{"formula": "Nd3CuO", "sg": "Cmcm", "xc": "r2SCAN", "width of the hyperbolic range of photon energy [eV]": 0.00, "chroma C*": 18, "lightness L*": 80, "redness a*": -7, "yellowness b*": 17, "least plasma energy over polarisations [eV]": 2.74}
{"formula": "Ag2CuRuO4", "sg": "P2/m", "case": "u: 8.5, double counting: following, kelvin: 600", "xc": "r2SCAN+DMFT at 600 K with U = 8.5 eV", "magnetic ions' share of the states at the poorer edge of the gap by DMFT, taken as 0 if there is no gap or a wide band sets it [%]": 61}
{"formula": "CaGa4O7", "sg": "C2/c", "xc": "Boltzmann equation in the hybrid HSE06", "share of the lattice thermal conductivity that is tunnelling between modes at 300 K by the Boltzmann equation in HSE06 [%]": 5.40, "ratio of the best direction's lattice thermal conductivity to the worst's at 300 K by the Boltzmann equation in HSE06": 1.54, "lattice thermal conductivity in its worst direction at 300 K by the Boltzmann equation in HSE06 [W/(m K)]": 7.12, "mean width of the phonons, as a share of their frequency, at 300 K by the Boltzmann equation in HSE06 [%]": 1.19, "mean lattice thermal conductivity in HSE06 at 300 K [W/(m K)]": 8.44}
{"formula": "LaFeSi", "sg": "P4/nmm", "xc": "revTPSS", "volume [Å³/atom]": 19.4}
{"formula": "KAgO", "sg": "I4/mmm", "xc": "r2SCAN", "volume [Å³/atom]": 21.9, "experiment": "volume 22.40 Å³/atom (diffraction)"}
{"formula": "Ti2AsTe2", "sg": "R-3m", "xc": "r2SCAN+rVV10", "bulk modulus [GPa]": 44}
{"formula": "La4CO3", "sg": "Cmmm", "xc": "r2SCAN+rVV10, with independent particles", "film's extinction coefficient k at 193 nm": 1.05, "film's refractive index n at 193 nm": 2.35}
{"formula": "Mg2PbSiAs4", "sg": "I-4", "xc": "r2SCAN+rVV10", "magnetic moment [μB/atom]": 0.00}